First-principles data

DFT-r2SCAN gives a neutral Pd vacancy in K2PdCl4 (P4/mmm) (28-atom cell) a total spin moment per cell of 2.001 μ_B and a largest on-site spin moment of 0.228 μ_B.

DFT-PBE gives neutral antisite aluminum on the nickel sublattice (site 1 of 2) in orthorhombic Co2Ni3Al5 (Cmmm, orthorhombic) (40-atom cell, from the pure elements) (remark: doubtful: it includes the strain energy of another functional's geometry) a formation enthalpy of 1.84 eV.

DFT-PBEsol predicts that orthorhombic Pb2HfSnO6 (Pmm2, orthorhombic) has a lattice constant a of 4.099 angstrom, a unit cell dimension b of 8.152 angstrom, a lattice parameter c of 4.168 angstrom, a mass density of 9.628 g cm⁻³, an average nearest-neighbor distance of 2.128 angstrom and a mean interatomic distance between tin and its 6 nearest neighbouring atoms of 2.061 angstrom.

PET-OMat-S (machine-learned potential) gives monoclinic Cs2LiSbI5Br (Pm, monoclinic) (remark: doubtful: the cell and its end members may not have kept one structure) an alloy formation enthalpy from the Amm2 parent compounds Cs2LiSbBr6 and Cs2LiSbI6 of 3.392 meV per atom.

PBE+D3(BJ) predicts that an isolated sheet of monoclinic SnPt2Se6 (C2/m, monoclinic) (1 layer) has an E_form of -0.25 eV per atom.

DFT-HSE06 predicts that the orthorhombic-I HfO2(0 0 1) surface (15.1 Å film) has a conduction band minimum below the vacuum level of 3.38 eV. Experimentally, HfO2 (phase not stated) has an electron affinity of 2.7 eV.

r2SCAN+rVV10 predicts that Ni substituting for Fe in CrFeO3 (R-3) (1 in 8) (remark: doubtful: it includes the strain energy of another functional's geometry) has a substitutional energy of 1.45 eV.

PBE+U predicts that cubic ordered ZnSe0.25S0.75 (P-43m, cubic) (remark: doubtful: it includes the strain energy of another functional's geometry) has an alloy formation enthalpy from the F-43m parent compounds ZnSe and ZnS of 7.483 meV per atom.

DFT-PBE gives the (010) surface of Ta2O5 (Cmmm) (13.0 Å film) a computed electronic band gap of 1.06 eV. As measured, bulk Ta2O5 (phase not stated) has a band gap of 4.0 eV (approximate).

WC gives the W(1 1 0) surface (8.9 Å film) a computed electronic band gap of 0.00 eV. Measurements on bulk W (Im-3m) find a band gap of 0 eV (a metal, no gap).

DFT-PBEsol gives the trigonal CoNi2(0001) surface (P-3m1, trigonal) (6.0 Å film) a WF of 4.96 eV.

DFT-PBEsol gives MnP-type PtSi a mean atomic volume of 14.9 Å³ per atom. Experiment gives PtSi (Pnma) a volume of 14.95 Å³/atom (diffraction).

DFT-PBEsol gives the tetragonal Ni2Cu(1 0 0) surface (I4/mmm, tetragonal) (4.9 Å film) an average nearest-neighbor distance of 2.375 angstrom, a vertical distance between the film's topmost and bottommost nuclei of 3.595 angstrom and a shortest interatomic distance of 2.340 angstrom.

DFT-PBEsol gives the (100) surface of Ga2AlP3 (I-4m2) (3.9 Å film) an average nearest-neighbor distance of 2.287 angstrom, a vertical distance between the film's topmost and bottommost nuclei of 3.389 angstrom and a shortest interatomic distance of 2.281 angstrom.

DFT-r2SCAN gives tetragonal Pb2MoWO8 (I-4, tetragonal) (remark: doubtful: it includes the strain energy of another functional's geometry) an alloy formation enthalpy from the I41/a parent compounds PbWO4 and PbMoO4 of 0.144 meV per atom.

DFT-r2SCAN predicts that the neutral magnesium vacancy (site 1 of 2) in monoclinic MgZn2O3 (Cm, monoclinic) (36-atom cell, from the pure elements) has a formation enthalpy of 8.86 eV.

DFT-PBEsol gives orthorhombic CGeSi4 (Imm2, orthorhombic) a lattice constant a of 3.594 angstrom, a unit cell dimension b of 3.599 angstrom, a lattice parameter c of 15.54 angstrom, a mass density of 3.255 g cm⁻³, an average nearest-neighbor distance of 2.173 angstrom and a shortest interatomic distance of 2.042 angstrom.

DFT (LDA) gives a (110) film of BaTe (about 10 Å thick, with Ca for the outermost Ba) a computed lowest direct band-gap energy E_dir of 1.671 eV.

DFT (LDA) predicts that a neutral H interstitial in AlSb (P3m1) (under +2.25% of biaxial strain in the (0001) plane, 36-atom cell) has a displacement d_max of the most displaced host atom of 0.999 angstrom.

DFT-PBEsol predicts that N substituting for C in HfTaC2 (R-3m) (7.14% N) has a density of states within about 0.4 eV of the Fermi energy of 0.263 states/eV per atom.

r2SCAN+rVV10 predicts that an isolated sheet of α-MoTe2 (1 layer) has a cleavage energy of 0.36 J/m².

PET-OMat-S+D3(BJ) (machine-learned potential) gives monoclinic Co2SbAsS2 (P21, monoclinic) a GH of 89.39 GPa, an E_VRH of 220.7 GPa, a highest zone-center phonon frequency of the computed cell of 381.9 cm-1, an alloy formation enthalpy from the P213 parent compounds CoSbS and CoAsS of 26.07 meV per atom, a polycrystalline Poisson's ratio ν (Hill average) of 0.235 and an isotropic aggregate VP of 6.079 km s⁻¹.

DFT-PBE predicts that an isolated sheet of CdI2-type HfSe2 (4 layers) has a computed electronic band gap of 0.37 eV. As measured, bulk HfSe2 (P-3m1) has a band gap of 1.1 eV.

DFT-PBEsol gives ilmenite NiTiO3 (R-3, rhombohedral) (remark: not the ground state) a mean atomic volume of 9.8 Å³ per atom. In the lab, NiTiO3 (R-3) shows a volume of 10.11 Å³/atom (diffraction).